Crystal & Symmetry & Theory & Computed band gap [eV] & experiment \\
\hline
InBiBa$_{2}$S$_{5}$ & Pnma, #62 & HSE06 & 2.92 & InBiBa2S5 (Cmc21): band gap = 1.55 eV (UV-vis-NIR optical absorption) \\
calcium ferrite-type MgAl2O4 & Pnma & HSE06 & 7.14 & - \\